Calculated properties

- Ga3In2P2As3 (Imm2), -1% biaxial strain in the (001) plane: LDA (remark: doubtful: the gap is so narrow that the bands may be crossed or inverted) calculated band gap 0.13 eV
- Li4CuNCl2 (Immm): r2SCAN+rVV10 calculated band gap 1.42 eV
- CdSiN2 (I-42d), +2.4% biaxial strain in the (001) plane: HSE06 volume 11.9 Å³/atom
- OsP4 (C2221): PBEsol lowest optical phonon at the zone centre (negative if imaginary) 128.7 cm⁻¹
- AgRuMo5Ti (Pmm2): PET-MAD-S 1.6 (machine-learned potential) (remark: without LO-TO splitting) highest zone-center phonon frequency 300 cm-1
- SnInCuTe3Se (P1): LDA formation energy -0.21 eV/atom
- CrVO4-type GaPO4 (Cmcm): HSE06+BSE refractive index at 589 nm with excitons 1.764; vs expt.: GaPO4 (quartz type, P3121): refractive index = 1.603 (at 589 nm)
- Pt2TiS2Se4 (Cm): optB88-vdW formation energy -0.71 eV/atom
- CoB (Pnma), +4.5% shear strain between [001] and [010]: r2SCAN (remark: without LO-TO splitting) highest zone-center phonon frequency 752 cm-1
- SnAg3KSe4 (P-43m): r2SCAN+D3(BJ)-ATM mean electronic relative permittivity 4.925, long-wavelength refractive index (mean over directions) 2.219, birefringence (extraordinary less ordinary index) 0.000
- Al3CuNiIr (P4mm): LDA density of states within about 0.2 eV of the Fermi level 0.225 states/eV per atom
- Zn3CdTe4 (R3m), +4.5% uniaxial strain along [11-20]: PBEsol (remark: doubtful) mean electronic relative permittivity 9.285, long-wavelength refractive index (mean over directions) 3.047
- Pb4Te2BrCl3 (Cm): r2SCAN+rVV10 formation energy -0.98 eV/atom
- Sr2LaAl9 (R-3m): PBEsol density of states within about 0.4 eV of the Fermi level 0.470 states/eV per atom, shear modulus (Hill average) 39.50 GPa, Young's modulus (Hill average) 97.88 GPa, elastic constant C11 115.1 GPa, elastic constant C12 36.63 GPa, elastic constant C13 34.04 GPa
- BaAu2Sn2 (I4/mmm): r2SCAN volume 26.5 Å³/atom; vs expt.: BaAu2Sn2 (P4/nmm): volume = 25.76 Å³/atom (273 K, diffraction)
- GeSn2Se2Te (P3m1): HSE06 calculated smallest direct gap 0.577 eV, hole mass (harmonic mean over directions) 0.146 m_e